Computed values

| formula | symmetry | theory | remark | result | experiment |
|---|---|---|---|---|---|
| orthorhombic lithium indium selenide | - | DFT-HSE06 | - | calculated smallest direct gap 2.65 eV | band gap 2.83 eV (300 K, UV-vis-NIR transmission) |
| MgAlCrS4 | Pnma | DFT-HSE06 | - | calculated smallest direct gap 2.73 eV | - |
| monoclinic Li$_{2}$MgO$_{4}$Ti | C2 | DFT-HSE06 | - | calculated smallest direct gap 3.91 eV; mass density 3.50 g/cm³; formation energy with respect to competing phases 30 meV/atom | - |
| tetragonal Al$_{2}$BeN$_{4}$Si | I$\bar{4}$2m | r2SCAN+rVV10 | - | calculated smallest direct gap 4.00 eV | - |
| ZnSb2O6 | P42/mnm | DFT-HSE06 | - | calculated smallest direct gap 2.77 eV; calculated SOC-corrected band gap 2.77 eV | band gap 3.35 eV (powder, UV-vis diffuse reflectance), optical gap 3.38 eV (the weak onset of a forbidden direct transition, at an unstated temperature, from a Tauc plot, on a single crystal) |
| monoclinic CaCrNbO$_{6}$Sr | Pc | r2SCAN+U | - | calculated smallest direct gap 2.71 eV | - |
| LaBiO3 | R3c | DFT-HSE06 | - | calculated smallest direct gap 4.50 eV | - |
| Ca2HgO3 | R-3m | DFT-HSE06 | - | calculated smallest direct gap 4.02 eV; mass density 5.69 g/cm³; formation energy with respect to competing phases 14 meV/atom | - |
| wurtzite-derived zinc titanium nitride | - | HSE06+D3 | - | calculated smallest direct gap 4.05 eV; mass density 5.04 g/cm³; formation energy with respect to competing phases 26 meV/atom | - |
| DySbTe3 | R3m | DFT-HSE06 | 4f levels left out | calculated smallest direct gap 1.10 eV | - |
| monoclinic Br$_{4}$CoCu | P2/m | DFT-HSE06 | - | calculated smallest direct gap 1.69 eV | - |
| Cu2SiTe2S | Cmc21 | DFT-HSE06 | - | calculated smallest direct gap 1.12 eV | - |
| orthorhombic BaCdGeSe$_{4}$ | Ama2 | DFT-HSE06 | - | calculated smallest direct gap 2.50 eV | - |
| tetragonal As$_{4}$Cd$_{2}$GeSi | I$\bar{4}$ | DFT-HSE06 | - | calculated smallest direct gap 0.93 eV; calculated SOC-corrected band gap 0.87 eV | - |
| orthorhombic BaGd$_{2}$O$_{4}$ | Pnma | DFT-HSE06 | - | calculated smallest direct gap 4.68 eV | - |
| tetragonal AgAlCdTe$_{3}$ | I$\bar{4}$2d | DFT-HSE06 | - | calculated smallest direct gap 1.78 eV | - |
| tetragonal PbTe$_{3}$Tl$_{4}$ | I4/mcm | r2SCANh | - | calculated smallest direct gap 0.75 eV; mass density 8.75 g/cm³; formation energy with respect to competing phases -14 meV/atom | band gap 0.19 eV (tetragonal, single crystal, ellipsometry / UV-vis diffuse reflectance), density 9.161 g/cm³ (tetragonal, calculated from measured lattice parameters, X-ray) |
| tetragonal HfO$_{4}$W | I4$_{1}$/amd | r2SCAN+U | - | calculated smallest direct gap 3.57 eV | - |
| Ca3PbTi4O12 | Pm | DFT-HSE06 | - | calculated smallest direct gap 3.10 eV; mass density 5.15 g/cm³; formation energy with respect to competing phases 22 meV/atom | - |
| beta-krypton difluoride | P4$_{2}$/mnm | DFT-HSE06 | - | calculated smallest direct gap 5.11 eV | - |
| Sr2GaSbO6 | R-3 | DFT-HSE06 | - | calculated smallest direct gap 3.42 eV | - |
| KAg3TeSe | C2/m | DFT-HSE06 | - | calculated smallest direct gap 0.82 eV | - |
| CuAu-ordered AlAs$_{2}$Ga | - | DFT-HSE06 | - | calculated smallest direct gap 1.97 eV | - |
| trigonal AgPt$_{2}$Se$_{3}$ | P$\bar{3}$m1 | DFT-HSE06 | - | calculated smallest direct gap 0.88 eV; calculated SOC-corrected band gap 0.56 eV; mass density 9.64 g/cm³; formation energy with respect to competing phases -11 meV/atom | - |